GGA-PBEsol gives Fe3MnCo2 [Cmmm] (remark: doubtful) a density of 9.119 g/cm³, a mean distance to the nearest neighbour of 2.425 Å, a lattice constant a of 3.444 Å, a lattice constant b of 10.34 Å, a lattice constant c of 3.479 Å and a mean distance from the Mn site to its 12 nearest neighbours of 2.441 Å.
r²SCAN gives Pb2MgSnS4 [P2/m] a density of 5.961 g/cm³, a mean distance to the nearest neighbour of 2.804 Å, a lattice constant a of 7.038 Å, a lattice constant b of 4.045 Å, a lattice constant c of 7.096 Å and a β of the conventional cell of 109.0 °.
r2SCAN+rVV10 gives Sn2Hg2STe2Se [Pm] a density of 7.718 g/cm³, a mean distance to the nearest neighbour of 2.845 Å, a lattice constant a of 4.269 Å, a lattice constant b of 4.151 Å, a lattice constant c of 12.32 Å and a β of the conventional cell of 97.93 °.
GGA-PBEsol gives TaWV4 [Cmmm] a density of 11.12 g/cm³, a mean distance to the nearest neighbour of 2.606 Å, a lattice constant a of 4.324 Å, a lattice constant b of 9.145 Å, a lattice constant c of 4.293 Å and a mean distance from the V site to its 8 nearest neighbours of 2.626 Å.
GGA-PBEsol gives Sn2SiC [P3m1] a density of 6.066 g/cm³, a mean distance to the nearest neighbour of 2.315 Å, a lattice constant a of 3.264 Å, a lattice constant c of 16.47 Å and a mean distance from the Sn site to its first shell of neighbours of 2.822 Å.
r²SCAN predicts that ordered Mg0.5Zn0.5KF3 [Fm-3m] has a density of 3.621 g/cm³, a mean distance to the nearest neighbour of 2.159 Å, a lattice constant a of 8.027 Å and a mean distance from the K site to its 12 nearest neighbours of 2.838 Å.
r²SCAN gives potassium sodium hexafluorosilicate [P312] a density of 2.500 g/cm³, a mean distance to the nearest neighbour of 1.868 Å, a lattice constant a of 5.449 Å, a lattice constant c of 5.274 Å and a mean distance from the Si site to its 6 nearest neighbours of 1.698 Å.
r²SCAN predicts that SnNi3Ge2 [P6/mmm] has a density of 8.241 g/cm³, a mean distance to the nearest neighbour of 2.455 Å, a lattice constant a of 5.166 Å, a lattice constant c of 3.837 Å and a mean distance from the Ni site to its 10 nearest neighbours of 2.522 Å.
HSE predicts that tetragonal strontium tungstate has a density of 6.260 g/cm³, a mean distance to the nearest neighbour of 1.914 Å, a lattice constant a of 5.447 Å, a lattice constant c of 11.99 Å and a mean distance from Sr to its 8 nearest neighbours of 2.614 Å. When SrWO4 (I41/a) is measured, the density is 6.354 g/cm³ (scheelite) and a = 5.411, c = 11.924 Å (tetragonal).
r²SCAN predicts that LaIn2Al2 [I4/mmm] has a density of 5.766 g/cm³, a mean distance to the nearest neighbour of 2.903 Å, a lattice constant a of 4.535 Å, a lattice constant c of 11.83 Å and a mean distance from the In site to its 5 nearest neighbours of 2.761 Å.
GGA-PBEsol gives half-Heusler ScPtSb [F-43m] a density of 9.552 g/cm³, a mean distance to the nearest neighbour of 2.734 Å, a lattice constant a of 6.313 Å and a mean distance from the Sc site to its 4 nearest neighbours of 2.734 Å. As measured, ScPtSb (F-43m) has a = 6.312 Å (powder).
r2SCAN+D3(BJ) gives Ti2SiPTe2 [P-4m2] a density of 5.693 g/cm³, a mean distance to the nearest neighbour of 2.633 Å, a lattice constant a of 3.504 Å, a lattice constant c of 9.741 Å and a mean distance from the Ti site to its 8 nearest neighbours of 2.710 Å.
r²SCAN predicts that L12 Pt3Sn [Pm-3m] (-2% biaxial strain in the (001) plane) has a density of 18.20 g/cm³, a mean distance to the nearest neighbour of 2.789 Å, a shortest distance from Pt to its first shell of neighbours of 2.789 Å, a longest distance from Pt to its first shell of neighbours of 2.855 Å and a strain normal to the (001) plane of 2.547 %.
HSE gives cuprous nitride [Pm-3m] (+2.4% biaxial strain in the (110) plane) a density of 5.965 g/cm³, a mean distance to the nearest neighbour of 1.921 Å, a shortest distance from N to its first shell of neighbours of 1.910 Å, a longest distance from N to its first shell of neighbours of 1.955 Å and a strain normal to the (110) plane of -2.390 %. Experiment gives unstrained Cu3N (Pm-3m) a density of 5.84 g/cm³ (298 K).
r²SCAN gives RuRhSn4 [I422] a density of 9.574 g/cm³, a mean distance to the nearest neighbour of 2.796 Å, a mean distance from Ru to its 10 nearest neighbours of 2.810 Å and a mean distance from Rh to its 10 nearest neighbours of 2.810 Å.
HSE predicts that CABB double perovskite (+0.5% biaxial strain in the (001) plane) has a density of 4.723 g/cm³, a mean distance to the nearest neighbour of 3.083 Å, a shortest distance from Ag to its first shell of neighbours of 2.827 Å, a longest distance from Ag to its first shell of neighbours of 2.878 Å and a strain normal to the (001) plane of -0.457 %.
HSE gives HgCd3S3Se [R3m] a density of 5.596 g/cm³, a mean distance to the nearest neighbour of 2.562 Å, a lattice constant a of 4.214 Å, a lattice constant c of 41.27 Å and a mean distance from the Cd site to its 4 nearest neighbours of 2.576 Å.
r²SCAN gives BaSrCa2Li [P4/mmm] a density of 2.147 g/cm³, a mean distance to the nearest neighbour of 3.365 Å, a lattice constant a of 6.202 Å, a lattice constant c of 6.275 Å and a mean distance from the Li site to its 6 nearest neighbours of 3.113 Å.
r²SCAN gives V2IrC [R3m] a density of 11.16 g/cm³, a mean distance to the nearest neighbour of 2.160 Å, a lattice constant a of 2.835 Å, a lattice constant c of 19.62 Å and a mean distance from the Ir site to its 12 nearest neighbours of 2.762 Å.
r²SCAN predicts that SrAuSn [P4/nmm] has a density of 7.839 g/cm³, a mean distance to the nearest neighbour of 3.001 Å, a lattice constant a of 4.839 Å, a lattice constant c of 7.295 Å and a mean distance from the Au site to its 4 nearest neighbours of 2.854 Å.
GGA-PBEsol gives ScAg2Zn3 [P6/mmm] a density of 7.613 g/cm³, a mean distance to the nearest neighbour of 2.653 Å, a lattice constant a of 5.107 Å, a lattice constant c of 4.411 Å and a mean distance from the Ag site to its 12 nearest neighbours of 2.801 Å.
r²SCAN gives Mo2IrAl9 [P312] a density of 5.817 g/cm³, a mean distance to the nearest neighbour of 2.696 Å, a lattice constant a of 4.849 Å, a lattice constant c of 8.789 Å and a mean distance from the Ir site to its 12 nearest neighbours of 2.732 Å.
r²SCAN predicts that NbRuRhPt [Pmmm] has a density of 13.83 g/cm³, a mean distance to the nearest neighbour of 2.722 Å, a lattice constant a of 3.815 Å, a lattice constant b of 3.882 Å, a lattice constant c of 3.987 Å and a mean distance from the Nb site to its 12 nearest neighbours of 2.754 Å.
r2SCAN+D3(BJ) gives Bi3SbSe4Te2 [Cm] a density of 7.200 g/cm³, a mean distance to the nearest neighbour of 2.922 Å, a lattice constant a of 20.11 Å, a lattice constant b of 4.192 Å, a lattice constant c of 7.275 Å and a β of the conventional cell of 96.92 °.